DFT results

HfOs$_2$ Laves phase, ε_[11$\bar{2}$0] = +1.5%, uniaxial | DFT (r2SCAN) | volume 16.6 Å³ per atom
Cu in Fm$\bar{3}$m | DFT (r2SCAN) | volume 11.5 Å³ per atom; vs experiment: volume 11.81 Å³/atom (diffraction)
Sr$_2$N in R$\bar{3}$m, ε_[0001] = +1.6%, uniaxial | PET-OMAD-S (machine-learned potential) | volume 31.0 Å³ per atom
GaS in P6$_3$mc | PBE+D3(BJ) | volume 21.7 Å³ per atom; vs experiment: GaS (P63/mmc): volume 21.57 Å³/atom (diffraction)
MgCdZn$_2$O$_4$ in Pmm2, biaxial ε$_∥$ = -1%, (100) plane | DFT (PBE) | volume 13.3 Å³ per atom
B1 AlSb | WC | volume 23.1 Å³ per atom; vs experiment: AlSb (F-43m): volume 28.86 Å³/atom (diffraction)
RuFe$_2$Co in P4/mmm | MACE-MPA-0 (machine-learned potential) | volume 12.3 Å³ per atom
Li2TaNbP2F2 in P-6m2 | SevenNet-0 (machine-learned potential) | volume 13.6 Å³ per atom
TaW$_4$ in C2/m, biaxial ε$_∥$ = -2.4%, (001) plane | DFT (PBEsol) | volume 15.6 Å³ per atom
Fe$_4$N in P$\bar{4}$3m | MACE-MPA-0 (machine-learned potential) | volume 10.9 Å³ per atom; vs experiment: volume 10.89 Å³/atom (diffraction)
Al2B4N5P in P3m1, at 6 GPa | r2SCAN+D3(BJ) | volume 10.4 Å³ per atom
WMoS$_2$Te$_2$ in P$\bar{6}$m2 | DFT-LDA | volume 20.3 Å³ per atom